With GGA-PBEsol, we obtain for RbNaS [P4/nmm] (-0.5% uniaxial strain along [001]) (remark: without LO-TO splitting) a top optical phonon of 222 cm⁻¹. Calculations on In₃Ga₂As₄P [Cm] with MACE-MPA-0 (machine-learned potential) yield a longitudinal speed of sound in a polycrystal of 4.251 km/s, a transverse speed of sound in a polycrystal of 2.245 km/s and an elastic Debye temperature of 250.2 K. With GGA-PBEsol, we obtain for HfPd₃Zn₂ [P4/mmm] a volume of 15.2 Å³ per atom. Calculations on Na₆OPo₂ [P3̄m1] with GGA-PBEsol (remark: doubtful) yield a static permittivity of 13.5. With LDA, we obtain for Ba₃Lu₄O₉ [R32] (remark: doubtful: it includes the strain energy of another functional's geometry) an energy of formation of -3.58 eV per atom. Calculations on Ti₃WAl₄ [C2/m] with GGA-PBEsol yield a bulk modulus of 140 GPa. Calculations on Na2InAlSe4 [I-4] with r2SCAN+SOC yield an energy of formation of -1.12 eV per atom. With r²SCAN, we obtain for LaY2NO2 [P-3m1] (on the lattice of LaSc2NO2) a mean distance to the nearest neighbour of 2.301 Å and a mean distance from the Y site to its 6 nearest neighbours of 2.278 Å. Calculations on ZrSn3Te8 [P2/m] with rev-vdW-DF2 yield a theoretical band gap of 0.00 eV. With PET-OMat-S (machine-learned potential), we obtain for BaMgAuGa₂ [Imm2] an energy of formation of -0.50 eV per atom. Calculations on hexagonal GeSb4Te7 [P-3m1] (+1.5% uniaxial strain along [11-20], other dimensions held) with B1WC yield a theoretical band gap of 0.73 eV. In experiments on GeSb4Te7 (amorphous), the optical gap is 0.5 eV (film, optical transmission). Calculations on Rb₆OTe₂ [P3̄m1] with GGA-PBEsol yield a shear modulus (Hill average) of 9.36 GPa, a Young's modulus (Hill average) of 23.44 GPa, an elastic constant C11 of 30.02 GPa, an elastic constant C12 of 7.72 GPa, an elastic constant C13 of 10.15 GPa and an elastic constant C33 of 26.06 GPa. With r2SCAN-L, we obtain for NbMo₄ [R3̄m] a volume of 16.2 Å³ per atom. With PET-OMat-S (machine-learned potential), we obtain for Cd5S2SeTe2 [R3m] an energy of formation of -0.53 eV per atom. Calculations on MgHg2ZnTe4 [Pmm2] (on the lattice of CdHg2ZnTe4) with HSE yield a theoretical smallest direct gap of 1.091 eV. With r²SCAN, we obtain for SrCaFe₄Ge₄ [Cmmm] a volume of 18.3 Å³ per atom. With GGA-PBEsol, we obtain for PdAu₇ [Fm3̄m] (remark: without LO-TO splitting) a top optical phonon of 168 cm⁻¹. With r2SCAN+D3(BJ), we obtain for N [P42/mnm] (at 1 GPa) a theoretical band gap of 7.09 eV. Experiment gives N2 (Pa-3) an optical gap of 8.5 eV (film, 6 K, VUV absorption). Calculations on CdZnTe2 [Pmc21] (+4.5% shear strain between [100] and [001]) with GGA-PBEsol yield a lowest optical phonon at the zone centre (negative if imaginary) of 29.53 cm⁻¹. With GGA-PBEsol, we obtain for TaRu₅Al₄ [P4/mmm] an elastic constant C33 of 374.3 GPa, an elastic constant C44 of 118.2 GPa, a Poisson's ratio (Hill average) of 0.280, a longitudinal speed of sound in a polycrystal of 6.319 km/s, a transverse speed of sound in a polycrystal of 3.492 km/s and an elastic Debye temperature of 483.9 K. Calculations on Y₃ScC₂Te₂ [P3m1] with rMS-RPBEl yield a density of states within about 0.2 eV of the Fermi level of 0.150 states/eV per atom. Calculations on ScSn₃C₃N [Pm] with SevenNet-0 (machine-learned potential) yield a volume of 15.9 Å³ per atom. With HSE06+D3(BJ), we obtain for 1T-HfTe₂ (at 1.5 GPa) (remark: without LO-TO splitting) a top optical phonon of 204 cm⁻¹. With r2SCAN50, we obtain for YGaSe₂ [R3̄m] a theoretical smallest direct gap of 4.124 eV. With HSE06+D3(BJ), we obtain for ScSb₃Se₄Te₂ [Cm] a theoretical band gap of 0.91 eV. With LDA (VWN), we obtain for Ti₂WNi [Fm3̄m] (+1.5% uniaxial strain along [001], other dimensions held) a theoretical band gap of 0.00 eV. With SevenNet-l3i5 (machine-learned potential), we obtain for RbHS [Cmcm] (+2% biaxial strain in the (001) plane, other dimensions held) an energy relative to the unstrained cell of 1.762 meV/atom and a mean in-plane stress, positive in tension of 0.480 GPa. Calculations on CaLa₂CrO₆ [R3̄] with r2SCAN+rVV10 yield a largest spin moment on one atom of 2.037 μB. Calculations on Tl₂ZrBr₅I [I4mm] (on the lattice of Cs2ZrBr5I) with evGW@r2SCAN yield a theoretical band gap of 5.01 eV. Calculations on sinoite (Si₂N₂O) (-4.5% biaxial strain in the (010) plane) with GGA-PBEsol yield a volume of 11.1 Å³ per atom. In the lab, unstrained Si2N2O (Cmc21) shows a volume of 11.82 Å³/atom (diffraction). Calculations on Hf₂NiAl [Pmm2] with optB86b-vdW yield a density of states within about 0.2 eV of the Fermi level of 0.932 states/eV per atom and a mean Fermi velocity of 2.188 10⁵ m/s. With GGA-PBEsol, we obtain for Cu₃BiS₂Te₂ [Cmm2] (remark: without LO-TO splitting) a top optical phonon of 337 cm⁻¹.